Simulation summary

* Al<sub>3</sub>NP<sub>2</sub> in P3m1, No. 156, (0001)-plane biaxial strain: -3%, cell clamped out of plane: B3PW91 calculated smallest direct gap 1.237 eV
* Cu3N in Pm-3m, +1.5% uniaxial strain along [111]: AM05 mean atomic volume 13.5 Å3/atom [observed: unstrained Cu3N (Pm-3m): volume 13.87 Å³/atom (diffraction)]